Computed values

## NaSr₂LaSe₄ (#139)
r2SCAN results
net magnetization: 0.00 Bohr magnetons per atom

## clinopyroxene magnesium metagermanate (#15)
r2SCAN results
cell volume per atom: 10.9 Å³/atom
experiment: volume 10.88 Å³/atom (293 K, diffraction)

## EuSiF₆ (#132)
r2SCAN+U, with Eu²⁺ and U = 5 eV results
bottom of the unoccupied 4f states (r2SCAN+U): 15.0 eV
energy position of the topmost occupied 4f state from r²SCAN+U: 4.0 eV

## BaIn₂Sb₂ (#194)
r2SCAN+rVV10 results
formation energy per atom: -0.66 eV per atom

## cesium hexachlorotungstate(V) (CsWCl₆) (#15)
r2SCAN+U results
remark: the magnetic order is undecided
largest atom-resolved magnetic moment: 0.64 μ_B
magnetization: 0.05 T
E(lowest non-FM order) − E(FM): 0.0 meV per magnetic atom

## TlHgF₃ (#62)
r2SCAN+rVV10 results
mass density: 9.26 g/cc
energy above the convex hull of competing phases: 36 meV/atom
cohesive energy (E_coh): 2.90 eV per atom

## Pt₃Se₂Br₂ (#71)
HSE06 results
theoretical minimum vertical gap between the valence and conduction bands: 1.82 eV

## Mn₃TiO₆ (#1)
r2SCAN+U results
largest atom-resolved magnetic moment: 3.92 μ_B
magnetization: 0.00 T
E(lowest non-FM order) − E(FM): -29 meV per magnetic atom

## Sn₉Si₁₆O₃₀S₂₀ (#5), compare: mixture
LDA against the same mixture results
formation energy with respect to competing phases (LDA): 38 meV/atom

## KTiF3 (Pnma)
r2SCAN+U results
cell volume per atom: 14.8 Å³/atom

## LiBiCuO₄ (#74)
r2SCAN results
formation energy per atom: -1.14 eV per atom

## sphalerite-type cadmium(II) selenide
r2SCAN results
formation energy per atom: -0.77 eV per atom
experiment: CdSe (hexagonal, P63mc): formation enthalpy -144.8 kJ/mol (298 K)

## Li₂BaPbF₆ (#225)
r2SCAN results
mass density: 6.49 g/cc
energy above the convex hull of competing phases: 16 meV/atom
cohesive energy (E_coh): 4.61 eV per atom

## PdPtBe (#63)
r2SCAN results
net magnetization: 0.00 Bohr magnetons per atom

## Cr₂Nb₄O₁₃ (#12)
r2SCAN+U results
formation energy per atom: -2.80 eV per atom

## Tl₂PS₃ (#2)
r2SCAN+rVV10 results
shear modulus G: 8 GPa
elastic modulus: 22 GPa

## Zn₂BeN₂ (#194)
HSE06 results
theoretical electronic band gap: 0.82 eV

## La3Ir2 (R-3)
r2SCAN results
formation energy per atom: -0.73 eV per atom

## Ag₂MnTeO₆ (#146)
r2SCAN+U results
net magnetization: 0.30 Bohr magnetons per atom

## dilithium tetrafluoroberyllate (Li₂BeF₄) (#227)
the Bethe-Salpeter equation (on r2SCAN's bands) results
S_1 exciton binding energy (BSE): 2.067 eV
E(first bright exciton) − E(S_1): 32 meV
energy difference ΔE between the first non-dark singlet state and the lowest singlet state: 32 meV
total oscillator strength per unit volume of the lowest-energy bright exciton: 19.59 per nm³
oscillator strength of the first bright exciton along its strongest polarization direction: 19.6 per nm³
energy of the lowest singlet exciton relative to the lowest triplet: 336.6 meV

## Cu₂CrO₅ (#15)
r2SCAN results
net magnetization: 0.00 Bohr magnetons per atom

## La₂MgBeO₅ (#74)
r2SCAN results
theoretical electronic band gap: 3.52 eV

## Cs₂SbCl₆ (#225)
r2SCAN+rVV10 results
net magnetization: 0.00 Bohr magnetons per atom

## Rb₃Pd₂Au₅ (#65)
r2SCAN results
mass density: 9.04 g/cc
energy above the convex hull of competing phases: 18 meV/atom
cohesive energy (E_coh): 3.00 eV per atom
total density of states (TDOS) at E_F: 0.20 per eV per atom

## PdRhSe₂I₂ (#12)
r2SCAN+rVV10 results
mass density: 6.38 g/cc
energy above the convex hull of competing phases: 32 meV/atom
cohesive energy (E_coh): 3.46 eV per atom

## LiMoF₄ (#65)
r2SCAN+U results
cell volume per atom: 11.9 Å³/atom

## germanium(IV) oxide (GeO₂) (#74)
HSE06 results
net magnetization: 0.00 Bohr magnetons per atom

## Cr₃Ga (#223)
r2SCAN results
net magnetization: 0.00 Bohr magnetons per atom

## Ba₂SnWO₆ (#146)
r2SCANh results
theoretical electronic band gap: 2.60 eV

## CaMg₅P₄ (#164)
HSE06 results
theoretical minimum vertical gap between the valence and conduction bands: 2.79 eV

## NaV₂HSe₂ (#12), transition: Néel
r2SCAN linear response, mean field results
mean-field Néel temperature T_N from linear-response theory: 1618 K

## NaCoGeO4 (P-1), no spin
r2SCAN results
mass density: 4.73 g/cc
cohesive energy (E_coh): 4.73 eV per atom